perovskite OsNaO3 | B3LYP | calculated lowest direct bandgap 1.97 eV [measured: band gap = 0.1 eV (extrapolated to 0 K, by optical conductivity)]
Ni13Nd3B2 (P6/mmm, #191) | AM05 | ΔEf -0.38 eV per atom
FeCuS2 (I-42d, #122) | r2SCAN+D4 (remark: the highest of several in any direction; with PBEsol+U's ε∞) | LO phonon frequency at Γ 390 cm-1
CeRhAs (Pnma) | revPBE+D3 | net magnetization 0.00 Bohr magnetons per atom
OsO2 (P42/mnm) | MS2 | net magnetization 0.00 Bohr magnetons per atom
scheelite-type WCaO4 | SCAN | compression modulus 93 GPa [measured: bulk modulus = 76.5 GPa (scheelite, single crystal, 298 K, adiabatic)]
Mn5Si3O12 garnet | r2SCANh | atomic volume 10.2 Å3/atom [measured: volume = 10.40 Å³/atom (diffraction)]
Ba6SbB3S12 (P2_1/c, #14), on the r2SCAN+rVV10 structure | G₀W₀@r2SCAN, plus r2SCAN's shift by spin-orbit coupling | calculated lowest direct bandgap 3.98 eV
D024 Pd3Zr (P6_3/mmc, #194) | vdW-DF-cx | unit-cell parameter a 5.612 Å | lattice parameter c 9.221 Å [measured: a = 5.612, c = 9.232 Å (D0_24)]
YAG (Al5Y3O12), on the r2SCAN structure | G₀W₀@r2SCAN, plus r2SCAN's shift by spin-orbit coupling | calculated lowest direct bandgap 7.41 eV [measured: band gap = 8.0 eV]
SrZrO3 (Pnma) | r2SCAN0 | calculated lowest direct bandgap 6.54 eV
hexagonal Laves phase Os2La | r2SCANh | net magnetization 0.11 Bohr magnetons per atom
spinel Rh2CuS4 (Fd-3m, #227) | optB88-vdW | ΔEf -0.52 eV per atom
Yb (Fm-3m, #225) | PBE+D3 | longitudinal sound speed cl 2.10 km s⁻¹ | transverse sound velocity 1.20 km s⁻¹ | Debye temperature 110 K [measured: Yb (fcc, Fm-3m): longitudinal speed of sound = 1820 m/s; Yb (α, P63/mmc): Debye temperature = 118 K (from elastic constants, value at 0 K)]
monoclinic CsH2PO4 (P2_1/m, #11) | BEEF-vdW, Reuss's bound, as under hydrostatic pressure | compression modulus 19 GPa
Cd4As2Br3 (Pa-3) | DFT-r2SCAN | calculated E_gap 1.45 eV
TiBr2 (P-3m1, #164) | rev-vdW-DF2 | atomic volume 24.4 Å3/atom
O3-VLiO2 | BEEF-vdW | unit-cell parameter a 2.893 Å | lattice parameter c 14.855 Å [measured: a = 2.83, c = 14.87 Å (298 K)]
InTlP2Se6 (P-1, #2) | BEEF-vdW | atomic volume 30.5 Å3/atom [measured: volume = 26.06 Å³/atom (175 K, diffraction)]
zinc-blende BP (F-43m) | DFT-PBEsol | maximum Gamma-point phonon wavenumber with the LO-TO correction 817 cm-1 | LO phonon frequency at Γ 817 cm-1 [measured: zone-centre LO phonon = 829 cm⁻¹ (zincblende)]
double perovskite TiMgLa2O6, on the r2SCAN+rVV10 structure | DFT-r2SCAN (remark: of the electrons alone, at long wavelengths) | refractive index (RI) 2.20 | birefringence δ 0.0323
LiGaO2 (Pna21) | DFT-r2SCAN | atomic volume 10.7 Å3/atom [measured: volume = 10.75 Å³/atom (diffraction)]
strontium hexaferrite (Fe12SrO19) | r2SCAN+rVV10 | Fe spin magnetic moment ms 3.82 Bohr magnetons | O spin magnetic moment ms 0.42 Bohr magnetons
GaTb4SbS9 (Aea2, #41) | optB86b-vdW | unit-cell parameter a 13.493 Å | b 13.785 Å | lattice parameter c 14.011 Å [measured: a = 13.53, b = 13.85, c = 14.05 Å (293 K, diffraction, on the paper's own axes)]